{"formula": "(11-20) AlCu surface", "sg": "R-3m, no. 166", "case": "film thickness 8.3 Å", "xc": "GGA-PBE", "WF [eV]": 4.46}
{"formula": "(100) PtNiGe surface", "sg": "Pmmn, no. 59", "case": "film thickness 7.0 Å", "xc": "GGA-PBE", "WF [eV]": 4.79}
{"formula": "NiPt", "sg": "R-3m", "case": "(10-10) surface, 3.9 Å film", "xc": "GGA-PBEsol", "WF [eV]": 5.33}
{"formula": "(110) TiPtSi surface", "sg": "F-43m, no. 216", "case": "film thickness 4.2 Å", "xc": "PET-MAD-S 1.6 (machine-learned potential)", "surface energy γ [J/m^2]": 2.17}
{"formula": "Na2TaNbO6", "sg": "R3", "xc": "DFT-LDA", "remark": "doubtful: it includes the strain energy of another functional's geometry", "formation energy per atom [eV/atom]": -2.87}
{"formula": "FeSe2", "sg": "Pa-3", "case": "(001) surface, 11.4 Å film", "xc": "r²SCAN", "remark": "doubtful", "EA [eV]": 4.58}
{"formula": "orthorhombic barium dihydride", "case": "Ba-site La, substitution level 1/8", "xc": "GGA-PBEsol", "remark": "doubtful", "net spin magnetization integrated over the cell [Bohr magnetons]": 0.451, "largest local spin magnetic moment μ_spin [Bohr magnetons]": 0.050}
{"formula": "(11-20) Mg₃SSeTe surface", "sg": "P3m1, no. 156", "case": "film thickness 10.6 Å", "xc": "GGA-PBE", "EA [eV]": 3.34}
{"formula": "Mg₈S₇Se", "sg": "P3m1, no. 156", "case": "neutral vacant S site (site 1 of 7), 48-atom supercell, elemental reference states", "xc": "GGA-PBE", "remark": "doubtful: it includes the strain energy of another functional's geometry", "E_f [eV]": 3.88}
{"formula": "(100) titanium monosilicide surface", "sg": "Cmmm, no. 65", "case": "film thickness 16.3 Å", "xc": "GGA-PBE", "remark": "doubtful", "density of states N(E) averaged over approximately E_F ± 0.2 eV [states/eV per atom]": 0.581}
{"formula": "InGa2Al3N6", "sg": "P3m1", "case": "Cd substituting for Ga (site 1 of 2), 1 in 6", "xc": "GGA-PBEsol", "unit-cell edge length a [angstrom]": 3.213, "c-axis length [angstrom]": 15.81, "doped-site bond distance d_avg, averaged over the 4 nearest neighbours [angstrom]": 2.190, "relative change in mean atomic volume [%]": 1.958}
{"formula": "nickel thiogallate", "case": "neutral vacant Ga site in a sheet, 28 atoms per supercell", "xc": "GGA-PBE", "remark": "doubtful", "WF [eV]": 6.20}
{"formula": "CdCl2", "sg": "R-3m", "case": "sheet, 4 layers", "xc": "PBE+D4", "ionization potential (IP) [eV]": 8.04}
{"formula": "(100) Pd₂GeSi surface", "sg": "Pmma, no. 51", "case": "film thickness 7.3 Å", "xc": "GGA-PBEsol", "calculated energy gap [eV]": 0.00}
{"formula": "(100) VTaO₄ surface", "sg": "Cmmm, no. 65", "case": "film thickness 9.8 Å", "xc": "GGA-PBEsol", "magnetic moment [μB per atom]": 0.29}
{"formula": "Y4Bi3Sb", "sg": "Pm-3m", "xc": "HSE03", "calculated E_LUMO − E_HOMO [eV]": 0.000}
{"formula": "TiGeO₄", "sg": "Cmmm, no. 65", "case": "neutral vacant Ti site, 24 atoms per supercell", "xc": "PBE0", "remark": "doubtful: the moment doesn't fit the electron count, so bands are partly filled on this k-mesh", "calculated largest gap near E_F [eV]": 2.316, "calculated E_LUMO − E_HOMO [eV]": 0.000, "net spin magnetization integrated over the cell [Bohr magnetons]": 3.749, "largest local spin magnetic moment μ_spin [Bohr magnetons]": 0.660}
{"formula": "Ge3N4", "sg": "P31c", "case": "neutral N interstitial, 28-atom cell, N-rich", "xc": "RPBE", "remark": "doubtful: it includes the strain energy of another functional's geometry", "E_f [eV]": 5.15}
{"formula": "Hf₂ZrTiN₄", "sg": "Pmmm, no. 47", "xc": "GGA-PBE", "density of states N(E) averaged over approximately E_F ± 0.4 eV [states/eV per atom]": 0.354}
{"formula": "(11-20) MgZnO₂ surface", "sg": "R-3m, no. 166", "case": "film thickness 7.5 Å", "xc": "PBE0@PBE", "calculated energy gap [eV]": 3.34, "experiment": "Mg0.5Zn0.5O (alloy): band gap = 4.5 eV (film)"}
{"formula": "LiBaBi", "sg": "P-6m2", "xc": "SevenNet-0 (machine-learned potential)", "mean atomic volume [A^3/atom]": 34.3}
{"formula": "Au₂In₃Sn", "sg": "R3m, no. 160", "case": "Sn-site As, substitution level 1/4", "xc": "GGA-PBEsol", "substitution energy E_sub [eV]": 0.67}
{"formula": "InGa₄As₃Sb₂", "sg": "Imm2, no. 44", "xc": "PET-OMat-S (machine-learned potential)", "G_H [GPa]": 28.96, "Young's modulus E in the Hill approximation [GPa]": 72.66, "Voigt-Reuss-Hill Poisson ratio ν_VRH": 0.255, "empirical Vickers hardness estimate [GPa]": 4.373, "polycrystalline longitudinal sound velocity [km s⁻¹]": 4.104, "S-wave velocity of the polycrystalline material [km s⁻¹]": 2.355}
{"formula": "rutile TiO2", "sg": "P42/mnm", "case": "(100) surface, 11.6 Å film", "xc": "WC", "ionization potential (IP) [eV]": 7.51, "experiment": "TiO2 (P42/mnm): ionisation energy = 8.2 eV ((110) face)"}